DFT results

In experiments on LaVO4 (P21/c) at ambient pressure, the volume is 13.91 Å³/atom (diffraction).
Q: What does r2SCAN give for LaVO₄ in I4₁/a (external pressure of 1.5 GPa)?
A: The mean atomic volume is 13.3 Å^3/atom.

Task: estimate the AM05 result for Nowotny–Juza LiZnAs.
Answer: mean atomic volume 17.4 Å^3/atom

Task: estimate the OFR2 result for LuIrSi₃ in I4mm.
Answer: mean atomic volume 16.5 Å^3/atom

Q: What does PBEsol give for Y3FeSb in Pm-3m?
A: The mean atomic volume is 25.2 Å^3/atom.

Experiment gives SrIn2O4 (Pnma) a volume of 13.10 Å³/atom (diffraction).
Q: What does HSE06 give for SrIn2O4 in P21?
A: The mean atomic volume is 15.5 Å^3/atom.

Q: What does r2SCAN give for Al₄P₂AsSb in Amm2 ((001) in-plane biaxial strain of -1.5%)?
A: The mean atomic volume is 22.8 Å^3/atom.

Q: What does r2SCAN give for Ti₃W₅ in Cmmm?
A: The mean atomic volume is 15.8 Å^3/atom.

Q: What does r2SCAN give for TaRh in P4/mmm?
A: The mean atomic volume is 15.6 Å^3/atom.

Q: What does HSE06 give for CsKH₂I₄ in I422 (external pressure of 0.5 GPa)?
A: The mean atomic volume is 38.4 Å^3/atom.

Q: What does PBEsol give for Sr₃Ca₅As₄ in C2?
A: The mean atomic volume is 28.4 Å^3/atom.

Q: What does r²SCAN+rVV10 give for TiV₂SiC₄ in Pmm2?
A: The mean atomic volume is 11.4 Å^3/atom.

Task: estimate the PBEsol result for SnGeSi₂O₈ in Cmmm.
Answer: mean atomic volume 9.3 Å^3/atom

Q: What does PBEsol give for In₃GaP₃Sb in R3m (-3% [11̄00] uniaxial strain)?
A: The mean atomic volume is 25.8 Å^3/atom.

Q: What does r²SCAN+rVV10 give for Cd₂Be₂S₃Se in R3m (-1% [11̄00] uniaxial strain)?
A: The mean atomic volume is 20.0 Å^3/atom.

Task: estimate the BEEF-vdW result for PbCdSSe in P6₃mc.
Answer: mean atomic volume 33.9 Å^3/atom

Experimentally, TaN (P6/mmm) has a volume of 11.31 Å³/atom (diffraction).
Task: estimate the HSE06 result for TaN in Pm-3m.
Answer: mean atomic volume 12.5 Å^3/atom

Task: estimate the r2SCAN result for Ag₂InGaTe₄ in I4̄2m.
Answer: mean atomic volume 32.3 Å^3/atom

Q: What does r²SCAN+rVV10 give for BeCdSSe in Pmm2?
A: The mean atomic volume is 20.7 Å^3/atom.

Task: estimate the optPBE-vdW result for Zr₃Ti₃C₄ in C2.
Answer: mean atomic volume 13.9 Å^3/atom

Q: What does r2SCAN give for HfTiNbPd in Cmm2?
A: The mean atomic volume is 17.6 Å^3/atom.

Q: What does LDA give for PoCl in C2/m ((001) in-plane biaxial strain of +2.25%) (remark: doubtful: it relaxed to a cell whose proportions differ from the given one's by over 8%)?
A: The mean atomic volume is 28.6 Å^3/atom.

Q: What does PET-OMat-S (machine-learned potential) give for BaBeSbH in P3m1?
A: The mean atomic volume is 21.5 Å^3/atom.

Task: estimate the optB88-vdW result for Mg2YIr2 in I4/mmm.
Answer: mean atomic volume 19.6 Å^3/atom

Task: estimate the PBEsol result for Ba₂LaLuPd₄P₄ in C2/m.
Answer: mean atomic volume 21.2 Å^3/atom

Q: What does PET-OMAD-S (machine-learned potential) give for GaAl2BP4 in Pm?
A: The mean atomic volume is 17.8 Å^3/atom.

Task: estimate the PET-OMat-S (machine-learned potential) result for Ti4AgSiN2 in P-6m2.
Answer: mean atomic volume 13.1 Å^3/atom

Q: What does MACE-MPA-0 (machine-learned potential) give for Ti₂N₂O in C2/m?
A: The mean atomic volume is 11.1 Å^3/atom.

Task: estimate the optPBE-vdW result for ScAlN₂ in I4₁/amd ((001) in-plane biaxial strain of -0.75%).
Answer: mean atomic volume 10.1 Å^3/atom

Task: estimate the r2SCAN result for double perovskite Ba₂ScTaO₆.
Answer: mean atomic volume 14.0 Å^3/atom

Q: What does WC give for BiInSb₂Se₆ in Imm2?
A: The mean atomic volume is 26.3 Å^3/atom.

Task: estimate the PET-MAD-S 1.6 (machine-learned potential) result for Ag₂CdSnS₄ in I4̄2m.
Answer: mean atomic volume 24.6 Å^3/atom

Task: estimate the PET-OMAD-S (machine-learned potential) result for Hf3NbC4 in Pmmm.
Answer: mean atomic volume 11.9 Å^3/atom